{"compound": "AlNaSi", "space_group": "P4/nmm", "method": "SevenNet-l3i5 (machine-learned potential)", "volume [Å^3/atom]": 21, "lab value": "volume 21.03 Å³/atom (diffraction)"}
{"compound": "AuLaCaSi3", "space_group": "Amm2", "system": "under biaxial strain of -0.75% in the (001) plane", "method": "LDA", "volume [Å^3/atom]": 21}
{"compound": "pyrargyrite (silver thioantimonite)", "method": "PBEsol", "volume [Å^3/atom]": 21, "lab value": "volume 21.94 Å³/atom (diffraction)"}
{"compound": "TiZrHf2Se8", "space_group": "P-3m1", "system": "under biaxial strain of +2.4% in the (0001) plane", "method": "rev-vdW-DF2", "volume [Å^3/atom]": 25}